formula	symmetry	observed	theory	result
BaAu	Pnma	volume = 32.83 Å³/atom (diffraction)	PBE	volume per atom 34 Å^3/atom
V2O3F	Cmcm, No. 63	-	r²SCAN+U+rVV10	volume per atom 11 Å^3/atom
Ni2LaO4	I41/a, No. 88	-	PBE	calculated bandgap 0.0 eV
Co2Sr2O5	C2, No. 5	Co2Sr2O5 (Ima2): volume = 13.36 Å³/atom (diffraction)	r²SCAN+U	volume per atom 14 Å^3/atom